Cu2La2Sn in Immm / DFT (PBEsol) / longitudinal speed of sound in a polycrystal: 3.833 km/s / transverse speed of sound in a polycrystal: 1.964 km/s / elastic Debye temperature: 230.9 K
Al2As2GaSb in P1 / DFT (PBEsol) / bulk modulus: 64 GPa
TaAu5 in P-62m / N12 / volume: 17.1 Å³/atom
CdMgSSe in P3m1 / DFT (r2SCAN) / density: 3.986 g/cm³ / mean distance to the nearest neighbour: 2.522 Å / lattice constant a: 4.193 Å / lattice constant c: 20.34 Å / mean distance from the Mg site to its 4 nearest neighbours: 2.546 Å
CoIrLaV2 in Cmcm, cell parameters taken from LaTi2CoIr / BEEF-vdW / density of states within about 0.2 eV of the Fermi level: 0.869 states/eV per atom
cubic strontium dichloride / rVV10 (remark: without LO-TO splitting) / highest zone-center phonon: 185 cm-1
Cu2HgSe2SnTe2 in Fmm2, ε_[010] = -0.5%, uniaxial / SevenNet-0 (machine-learned potential) (remark: without LO-TO splitting) / highest zone-center phonon: 179 cm-1
antifluorite dimagnesium silicide, biaxially strained by -1.5% in the (110) plane / hybrid DFT (HSE06) / volume: 20.7 Å³/atom [observed: unstrained Mg2Si (Fm-3m): volume = 21.22 Å³/atom (diffraction)]
Ge7SiSn4 in P3m1, -3% (0001) biaxial strain, out-of-plane dimension fixed / DFT (PBEsol) / mean in-plane stress, positive in tension: -4.708 GPa
C3GeSi5Sn3 in Cm / SevenNet-l3i5 (machine-learned potential) / bulk modulus: 93 GPa
magnesium chromate(VI) (MgCrO4) in Cmcm / DFT (PBEsol) / volume: 12.1 Å³/atom [observed: volume = 11.78 Å³/atom (diffraction)]
S5Se3W4 in P3m1, under an applied pressure of 1 GPa / HSE06+D3(BJ) / volume: 17.3 Å³/atom
F6RbRh in R-3m / SCAN+rVV10 / volume: 15.2 Å³/atom
Al2AsCuS2 in I-4m2 / r²SCAN+D3(BJ)+SOC / hole mass (harmonic mean over directions): 0.583 m_e
La2O3Y in P-3m1 / DFT (PBEsol) / density of states within about 0.2 eV of the Fermi level: 0.448 states/eV per atom
Al2B4N5P in R3 / MS2 / theoretical smallest direct gap: 4.005 eV